Crystal; Symmetry; System; Theory; Remark; Result; experimental value
Cu₃O₆V; Cmc2₁; -; a test of r²SCAN+U's magnetic order (no splitting calculated); not an altermagnet; mean AM spin splitting at the HSE06 level 0.000 eV; -
Cu₉La₂Mn₃Sb₇; P6̄; -; r2SCAN; the magnetic order is undecided; magnetization M 0.23 μ_B/atom; -
AgCo₂La₂; P4/mbm; -; r2SCAN; -; "crystal density 7.43 g/cm3; energy relative to competing phases 166 meV atom⁻¹; cohesive energy (E_coh) 4.01 eV/atom; D(EF) 0.79 per eV per atom"; -
Cs2P3; Fmmm; -; r2SCAN; -; formation enthalpy -0.61 eV/atom; -
Bi₂NaTl; P4/mmm; -; r2SCAN; -; volume 30.0 Å³ per atom; -
Ga₂GeO₅; Pnnm; -; r²SCAN+rVV10; -; volume 12.2 Å³ per atom; -
SeSi₃Te₂; P3̄m1; -; r²SCAN+rVV10; -; volume 22.6 Å³ per atom; -
Ca4YSe5; R-3m; -; r2SCAN; -; formation enthalpy -2.25 eV/atom; -
SbSiTe₃; R3̄; -; the RPA on formation and cohesion (on r²SCAN's orbitals); -; "RPA atomization energy per atom 2.90 eV/atom; RPA energy of formation ΔEf -0.129 eV/atom"; -
B₂S₆Sr₃; C2/c; -; diffusion Monte Carlo on cohesion (with LDA's fixed nodes); -; diffusion Monte Carlo cohesive energy 4.80 eV/atom; -
half-Heusler RhScTe; -; -; HSE06; -; computed Eg 1.07 eV; -
Tl2GeS3; P-1; -; AMSET (on r²SCAN's bands); -; "electron mobility μn in the solar cell 19.5 cm2/V·s; hole drift mobility in the PV cell 8.4 cm2/V·s"; -
hydrogen chloride; Cmc2₁; -; derived from diffusion Monte Carlo on cohesion (with LDA's fixed nodes) and from the RPA on formation and cohesion (on r²SCAN's orbitals); -; RPA underestimation of the cohesive energy 0.13 eV/atom; -
CsNiO2; C2/m; (110) surface; r2SCAN; -; ionisation energy 3.00 eV; -
Ga₂O₄Sn; Ama2; -; HSE06; -; computed smallest direct band-gap energy Eg,dir 4.22 eV; -
AsF₅H₆N₂ (010); Pnn2; -; r2SCAN; -; surface energy σ 0.11 J/m²; -
O₁₃Sb₆ (001); Cm; -; r²SCAN+rVV10; may be polar; surface energy σ 1.12 J/m²; -
zincblende aluminum phosphide; -; -; r2SCAN; -; K0 90 GPa; bulk modulus 95 GPa
rubidium calcium chloride; R3̄c; -; G0W0@r²SCAN; -; computed difference between the direct and fundamental G0W0 band gaps without excitonic effects 0.01 eV; -
Si₃Y₄ (411); I4̄3d; -; r2SCAN; -; surface energy σ 1.43 J/m²; -
Fe₂O₅P; C2/c; -; r²SCAN+U; -; "maximum local magnetic moment 3.93 μ_B; magnetisation μ0M 0.00 T; lowest energy among non-FM spin configurations, referenced to FM -58 meV per magnetic atom"; Fe2O5P (Pnma): ordered moment 4.22 μB (for Fe, the larger of two iron sites, at 12.1 K)
BaGa₂S₆Si; P1; -; HSE06; -; "computed smallest direct band-gap energy Eg,dir 4.03 eV; crystal density 3.52 g/cm3; energy relative to competing phases 5 meV atom⁻¹"; "BaGa2S6Si (alloy, R3): band gap 3.75 eV; BaGa2S6Si (trigonal, R3): density 3.622 g/cm³ (calculated from lattice parameters, X-ray)"
Ti3B4; Immm; -; r2SCAN; -; formation enthalpy -0.99 eV/atom; -
ordered HgGeAs₀.₅P₁.₅; C2; -; r2SCAN; -; "elastic shear modulus 38 GPa; Young's modulus 96 GPa"; -
Y3VO6; R-3; -; spin-polarised G0W0@HSE06; -; separation between the conduction band edge and the lowest unoccupied d level in G₀W₀ starting from HSE06 0.00 eV; -
CdS₄Sr₃; Pmmm; -; AFQMC on cohesion (with the RPA's size correction); -; "cohesive energy from auxiliary-field quantum Monte Carlo 4.26 eV/atom; correlation fraction of the cohesive energy (E_coh^corr/E_coh) 30 %"; -
C15 LaOs₂; Fd3̄m; -; r2SCAN; -; "crystal density 14.99 g/cm3; energy relative to competing phases 86 meV atom⁻¹; cohesive energy (E_coh) 6.70 eV/atom; D(EF) 1.07 per eV per atom"; -
CaLa2S4; I-42d; -; HSE06; -; formation enthalpy -2.39 eV/atom; -
antifluorite potassium sulfide (111); -; -; r²SCAN+rVV10; -; surface energy σ 0.26 J/m²; -
C₄SiTi₆; P6₃/mmc; double counting: fixed, bands: r2scan, kelvin: 600; r²SCAN+DMFT at 600 K with a fixed double counting, paramagnetic; -; "computed paramagnetic-phase band gap from dynamical mean-field theory 0.0 eV; correlation-induced mass enhancement calculated with DMFT 1.13; Sommerfeld constant per formula unit calculated within DMFT 11.5 mJ/(mol K²); max. long-lived local moment mz (DMFT, PM phase) 0.10 μ_B; highest DMFT-calculated instantaneous local moment along the quantization axis 1.53 μ_B"; -
H₆NbZr₂; Immm; -; r2SCAN; -; volume 8.7 Å³ per atom; -
Ga₇Ni₂Y₃; Cmmm; -; r²SCAN+DMFT at 600 K with a fixed double counting, paramagnetic; -; "computed paramagnetic-phase band gap from dynamical mean-field theory 0.0 eV; correlation-induced mass enhancement calculated with DMFT 1.07; Sommerfeld constant per formula unit calculated within DMFT 13.2 mJ/(mol K²); highest DMFT-calculated instantaneous local moment along the quantization axis 1.00 μ_B; max. long-lived local moment mz (DMFT, PM phase) 0.04 μ_B"; -